DFT results

formula & space group & case & method & remark & result & lab value \\
\hline
Pd3Sb & Fm-3m & compare: mixture & RPBE & - & Eg (RPBE) 0.00 eV & - \\
CsMoP2Se7 & C2 & double counting: following, kelvin: 600 & PBEsol+DMFT at 600 K, paramagnetic & - & computed energy gap of the paramagnetic state from dynamical mean-field theory 0.9 eV; largest dynamically screened local magnetic moment along a single axis in the paramagnetic phase (DMFT) 2.7 μ_B; largest instantaneous local magnetic moment along one axis from DMFT 2.99 μ_B & - \\
OsLa2LiO6 & C2/m & - & HSE06 & - & largest site-resolved magnetic moment 1.39 μ_B; Js 0.00 T; energy change from FM to the most stable non-FM ordering -38 meV per magnetic atom & OsLa2LiO6 (P21/c): ordered moment = 1.81 μB (powder, for Os, 3.5 K, neutron diffraction) \\
Au2SrGe2 & I4/mmm & - & PBE & - & magnetic moment per atom 0.00 μB per atom & - \\
ZnCoSe2O6 & C2 & - & r²SCAN & - & average volume per atom 16.3 Å^3/atom & - \\
Ir2K3O7 & I4/mmm & - & r²SCAN & - & magnetic moment per atom 0.00 μB per atom & - \\
HfEuO3 & Imma & - & r2SCAN+rVV10 & the magnetic order is undecided & largest site-resolved magnetic moment 6.71 μ_B; Js 1.22 T; energy change from FM to the most stable non-FM ordering 1 meV per magnetic atom & - \\
magnesium cobalt hydride & I4mm & - & r²SCAN & - & average volume per atom 8.0 Å^3/atom & - \\
MgCuYSe2S & Cmcm & - & HSE06 & - & computed energy gap 1.95 eV & - \\
RuNiLaNaO6 & P2_1 & - & r2SCAN+U & - & formation energy from the elements -1.98 eV per atom & - \\
HfCs2Br4F2 & I4/mmm & - & r2SCAN+rVV10 & - & magnetic moment per atom 0.00 μB per atom & - \\
BeOs3Zr3Si2 & P-62m & - & r²SCAN & - & mass density 11.03 g cm⁻³; formation energy with respect to competing phases -71 meV per atom; cohesive energy 6.91 eV per atom; electronic DOS g(EF) 0.19 per eV per atom & - \\
wurtzite magnesium selenide & P6_3mc & - & G0W0 with the Wannier-Mott model (from r2SCAN) & - & lowest zero-momentum exciton energy EX (G0W0/BSE) 4.51 eV & - \\
LiCoO2 & Pna21 & - & r2SCAN+U & - & magnetic moment per atom 0.00 μB per atom & - \\
IrOs3Hf4 & Im-3m & - & r²SCAN & - & modulus of rigidity (G) 92 GPa; E-modulus 244 GPa & - \\
YLu3N4 & R-3m & - & r²SCAN & - & magnetic moment per atom 0.00 μB per atom & - \\